Simulation summary

Q: What does r2SCAN give for PdPt5As (P4/mmm)?
A: The absorption of a small sphere in water (400 to 700 nm) is 15 μm²/μm³ and the absorption of a small sphere in water (700 to 1350 nm) is 4.0 μm²/μm³.

Task: estimate the r2SCAN+rVV10 shifted to the HSE06 gap result for 2H-WSe2.
Answer: refractive index at long wavelengths 3.44, electronic permittivity 11.9, refractive index at 589 nm 4.30, birefringence at long wavelengths 0.666, birefringence at 589 nm 1.517 and onset of direct absorption at 1 per μm 1.94 eV
In the lab, it shows a refractive index of 4.5 and a size of the birefringence of 1.34 (layered, uniaxial, at 1550 nm, optically negative, spectroscopic ellipsometry).

Q: What does r2SCAN+rVV10 give for CsTmSiS4 (P2_12_12_1)?
A: The elastic constant (C44) is 12.0 GPa, the elastic constant (C55) is 6.5 GPa and the elastic constant (C66) is 17.9 GPa.

Task: estimate the r2SCAN+U result for NASICON-type Na4Fe2(PO4)3.
Answer: electrons per atom (filled shells, Fe 3d) 5.9, band centre from the valence band top (filled shells, Fe 3d) -5.73 eV, electrons per atom (filled shells, P 3p) 1.1, band centre from the valence band top (filled shells, P 3p) -6.92 eV, electrons per atom (filled shells, O 2p) 5.1 and band centre from the valence band top (filled shells, O 2p) -4.67 eV

Task: estimate the r2SCAN result for Fe13Ni3 (Amm2).
Answer: energy of formation -0.04 eV per atom

Task: estimate the r2SCAN shifted to the HSE06 gap result for FrK2CoO2 (I4/mmm).
Answer: refractive index at 589 nm (across c) 2.21 and refractive index at 589 nm (along c) 1.90

Q: What does r2SCAN give for Pd6Zn2P (P-62m)?
A: The nearest neighbours (Pd–P) is 2.35 Å and the nearest neighbours (Pd–Zn) is 2.58 Å.

Task: estimate the r2SCAN result for Rb2AlH5 (P4/mmm).
Answer: volume 17.4 Å³ per atom

Task: estimate the r2SCAN+rVV10 result for Rb3Bi2NpSe6 (C2/m).
Answer: energy above hull 0.0 meV/atom, cohesive energy 3.60 eV/atom, density 6.03 g/cm³ and formation energy with spin-orbit coupling -1.142 eV/atom

Q: What does r2SCAN+rVV10 give for Ni5CoTe12 (C2/m)?
A: The mean Bader basin volume (Ni) is 12.3 Å³, the mean Bader basin volume (Co) is 12.1 Å³ and the mean Bader basin volume (Te) is 28.8 Å³.

Q: What does r2SCAN give for NbNi4Ge2 (P4_2/mnm)?
A: The plasma frequency is 2.68 eV, the rms Fermi velocity is 2.17 ×10⁵ m/s, the resistivity times mean free path is 15.9 ×10⁻¹⁶ Ω m², the lowest plasma frequency is 2.44 eV, the highest plasma frequency is 3.11 eV and the resistivity times mean free path along best axis is 11.5 ×10⁻¹⁶ Ω m².

Q: What does r2SCAN+rVV10 give for SrAu2SiSe4 (I222)?
A: The bulk over shear modulus is 3.15, the longitudinal sound speed is 2.69 km/s, the transverse sound speed is 1.27 km/s, the mean sound speed is 1.43 km/s, the Debye temperature is 144 K and the minimum lattice thermal conductivity is 0.33 W/(m K).